Simulation summary

formula	symmetry	system	theory	remark	result	experiment
Au3CsSi2 (111) surface	Pmmn, No. 59	-	DFT-r2SCAN	-	specific surface energy 0.6 J m⁻²	-
MoTaB	Cmcm, No. 63	-	DFT-r2SCAN	-	modulus of elasticity in shear 178 GPa; Young's modulus 443 GPa	-
Cu15NaP16N32	I-4, No. 82	-	r2SCANh	-	calculated VBM–CBM gap 3.0 eV	-
Ta12Ca7SiO38 (10-10) surface	R3, No. 146	-	DFT-r2SCAN	may be polar	specific surface energy 0.9 J m⁻²	-
Ra2AuScO4	P4/mmm	(110) surface	DFT-r2SCAN	-	specific surface energy 0.8 J m⁻²	-
Ni2Te3O8	C2/c	(110) surface	the study of adsorption in HSE06 (starting from r2SCAN's structures)	-	E_ads of CO (HSE06) -0.33 eV	-
WMgSr2O6 (110) surface	I4/m, No. 87	-	band alignment in G0W0 (on r2SCAN's bands)	from the mean of two faces 1.6 eV apart	quasiparticle ionisation energy (IE) from G_0W_0 6.84 eV; electron affinity χ at the G_0W_0 level 1.75 eV	-
Pd3Zr7	P6_3mc, No. 186	-	DFT-r2SCAN	-	mean atomic volume 21 Å³/atom	-
WAlB	Cmcm	-	DFT-r2SCAN	-	elongation of the equilibrium morphology 1.03; Wulff shape flatness 1.08; proportion of the equilibrium particle surface occupied by the dominant facet type 47 %; area-weighted mean surface energy from the Wulff construction 2.228 J m⁻²; energy of formation of a 5 nm nanocrystal -0.118 eV atom⁻¹; equilibrium morphology sphericity 0.93	-
α-TeO2	-	-	DFT-HSE06	-	mean atomic volume 15 Å³/atom	volume = 14.66 Å³/atom (diffraction)
GaCuOSe	P2_1/c, No. 14	-	DFT-r2SCAN	-	modulus of elasticity in shear 18 GPa; Young's modulus 46 GPa	-
InNbTe2O8	Pca2_1, No. 29	-	DFT-HSE06	-	calculated minimum direct band gap 3.97 eV	-
Tm2BaSe4	Pnma, No. 62	-	r2SCAN+rVV10	-	bulk modulus 60 GPa	-
Ni3Mg2P	R-3m, No. 166	-	r2SCAN+rVV10	-	total magnetic moment per atom 0.0 Bohr magnetons per atom	-
Ta2Hf2C3	R-3m, No. 166	compare: mixture	BEEF-vdW	-	DFT formation energy E_form (BEEF-vdW) -0.775 eV atom⁻¹; BEEF-vdW ensemble standard deviation of the formation energy 0.167 eV atom⁻¹; spread in the energy relative to the mixture of competing phases 9 meV atom⁻¹; proportion of ensemble members predicting it to be more stable than the competing-phase mixture 34 %	-
CuGdBaSe3	Cmcm, No. 63	-	DFT-HSE06	-	calculated minimum direct band gap 2.06 eV	-